Crystal, Symmetry, System, measured, Functional, Remark, Energy of formation [eV/atom]
Ti2SSe2Te, Cm, -, -, vdW-DF-C09, -, -1.23
cubic PbTiO3, Pm-3m, started as Pm-3m, "PbTiO3 (distorted CaTiO3 type, P4mm): formation enthalpy = -286.5 kcal/mol (298 K)", DFT (r2SCAN), -, -2.56
CaZnNI, R3m, -, -, DFT (PBE), -, -0.57
YSc6InN8, C2/m, -, -, DFT (r2SCAN), doubtful: it includes the strain energy of another functional's geometry, -1.86
CaMnO3, I4/mcm, -, CaMnO3 (Pnma): formation enthalpy = -1238 kJ/mol (powder), DFT (PBE), doubtful: it includes the strain energy of another functional's geometry, -2.31
TaMoTe4, -, sheet, -, rev-vdW-DF2, -, -0.15
ordered Ge0.5Si4.5C, Pm, -, -, PET-OMAD-S (machine-learned potential), -, 0.14
InGaAsSb, Cm, -, -, DFT-LDA, doubtful: it includes the strain energy of another functional's geometry, -0.12